Simulation summary

BaSrTi2O6 [No. 8] by DFT (PBEsol) -> volume 12 Å³/atom
Hg2ZnTe3 [No. 156] by DFT (PBEsol) -> volume 32 Å³/atom
Nb5N6 [P63/mcm], -1.5% biaxial strain in the (0001) plane by r2SCAN meta-GGA -> volume 11 Å³/atom [experiment: unstrained Nb5N6 (P63/mcm): volume = 11.02 Å³/atom (diffraction)]
AgSbV2O6 [R3] by CHGNet 0.3.0 (machine-learned potential) -> volume 13 Å³/atom